Computed values

tetragonal MnFePtNi₅ in P4/mmm | MACE-MPA-0 (machine-learned potential) | formation energy per atom -0.17 eV atom⁻¹
ZnSiN2 in R3m | PBE+D3(BJ) | unit-cell parameter a 3.060 Å | lattice parameter c 15.56 Å | D_calc 4.797 g/cm³ | mean distance to the closest neighbouring atom 1.780 Å
SnSiO4 in Cmmm, +1.2% biaxial strain in the (010) plane | RPBE (remark: without LO-TO splitting) | top zone-centre optical mode 763 cm^-1
tetragonal Fe₂Pt₃Ni₃ in P4mm | DFT-PBEsol | N(E) within ~0.2 eV of E_F 0.937 states/eV per atom | spin polarization ratio near the Fermi energy -54.37 % | maximum atom-resolved spin moment 3.025 μ_B
B1 ZnO, (110) biaxial strain, ε = -3% | DFT-PBEsol | volume 9.4 Å3/atom; vs measured: unstrained ZnO (P63mc): volume 11.80 Å³/atom (diffraction)
monoclinic K₂AgF₄ in C2/m | DFT (LDA) (remark: doubtful: it includes the strain energy of another functional's geometry) | formation energy per atom -2.18 eV atom⁻¹
D03 Fe₃Ge | DFT-PBEsol | net magnetic moment μ 1.37 μB/atom; vs measured: saturation moment per atom 1.323 μB (saturation magnetisation)
tetragonal WReO₆ in P4/mmm | PET-MAD-S 1.6 (machine-learned potential) | polycrystalline shear modulus in the Voigt-Reuss-Hill approximation 126.0 GPa | E_Hill 321.5 GPa | Hill-averaged Poisson ratio 0.276 | longitudinal sound velocity v_l (polycrystalline) 7.516 km/s | v_t (polycrystal) 4.178 km/s | elastic Debye temperature θ_D 583.1 K
murashkoite (FeP), -3% biaxial strain parallel to (010), zero out-of-plane strain | DFT-PBE | net magnetic moment μ 0.00 μB/atom
rhombohedral ordered Bi₂S₁.₅Te₁.₅ in R3m | PET-MAD-S 1.6+D3(BJ) (machine-learned potential) | volume 30.0 Å3/atom
Al4P3As in Cm | DFT-PBEsol | directional harmonic mean hole mass ⟨1/m_h*⟩⁻¹ 0.316 m_0 | polycrystalline shear modulus in the Voigt-Reuss-Hill approximation 44.11 GPa | E_Hill 112.4 GPa | Hill-averaged Poisson ratio 0.275 | empirically predicted hardness H_V 6.660 GPa
rhombohedral TaMo₃N₄ in R-3m, P = 3 GPa | DFT-PBEsol | computed energy gap 0.00 eV
orthorhombic NbMo₃S₈ in Pmm2 | r2SCAN+D3(BJ) | volume 18.2 Å3/atom
monoclinic SnZnSi₂O₆ in C2/c | SCAN | computed smallest direct gap 3.667 eV
tetragonal YSc₂InN₄ in P4mm, (001) biaxial strain, ε = -1.5% | DFT-PBEsol | out-of-plane strain ε_⊥ for the (001) orientation 1.456 %
CaLaNi2S6 in Fm-3m | DFT-PBE | formation energy per atom -0.88 eV atom⁻¹